* CdTl4Sb4Se (R3m): DFT-PBEsol volume 35.1 Å³/atom
* InSiS3 (P-31m), -1% biaxial strain parallel to (0001): rVV10 volume 22.1 Å³/atom
* RbLi5Bi2 (P3m1): PBEsol+D3(BJ) volume 24.7 Å³/atom
* Ba3Hf2TiO9 (P-3m1): DFT-r2SCAN volume 13.9 Å³/atom
* Ta2NbHfN4 (Pmm2): DFT-HSE06 volume 11.0 Å³/atom
* Ti6TaMoGe4 (C2/m): DFT-PBEsol volume 15.4 Å³/atom
* Hg2Zn3Se4Te (R3m), external pressure of 6 GPa: DFT-r2SCAN volume 24.3 Å³/atom
* In6Al2O (Fm-3m): TM volume 21.6 Å³/atom
* Cu2GeTe3 (Imm2): DFT-r2SCAN volume 26.8 Å³/atom
* RbKNaRhH6 (P3m1): rev-vdW-DF2 volume 16.9 Å³/atom
* InSiTe3 (P-31m), uniaxially strained by -1.6% along [1-100]: rVV10 volume 32.0 Å³/atom
* Mg3Y6Cu2Ni (Cmmm), -1% biaxial strain in the (010) plane: PET-OMat-S (machine-learned potential) volume 23.6 Å³/atom
* W (P6/mmm): GFN1-xTB (tight binding) volume 17.6 Å³/atom; vs measured: W (Im-3m): volume = 15.85 Å³/atom (diffraction)
* TaW (Cmmm): MS-PBEl volume 16.6 Å³/atom
* BaLa2Ag (P4mm): PET-MAD-S 1.6 (machine-learned potential) volume 35.9 Å³/atom
* TiAs2O6F2 (P-3): DFT (LDA) volume 13.4 Å³/atom
* MAX-phase Ti2AlN: DFT (LDA) volume 12.5 Å³/atom
* L12 MnNi3 (Pm-3m), +1.6% biaxial strain in the (001) plane: HSE12s (remark: doubtful) volume 12.5 Å³/atom; vs measured: unstrained MnNi3 (Pm-3m): volume = 11.60 Å³/atom (diffraction)
* SnMoS3Te (P3m1), external pressure of 4 GPa: r²SCAN+D3(BJ) volume 20.4 Å³/atom
* Zn3Cd (Pm-3m): r²SCAN+rVV10+SOC volume 15.9 Å³/atom
* Cs2HgGeSe4 (I-42m), uniaxially strained by -2.4% along [110]: PET-OMAD-S (machine-learned potential) volume 31.2 Å³/atom
* Ag2CuAuGa8 (I4/mmm): r²SCAN+rVV10 volume 18.0 Å³/atom
* B1 CdSe, -2.4% biaxial strain parallel to (110): vdW-DF-cx volume 22.2 Å³/atom; vs measured: unstrained CdSe (P63mc): volume = 28.05 Å³/atom (diffraction)
* RbAu (Fm-3m): CHGNet 0.3.0 (machine-learned potential) volume 44.7 Å³/atom; vs measured: RbAu (Pm-3m): volume = 34.64 Å³/atom (diffraction)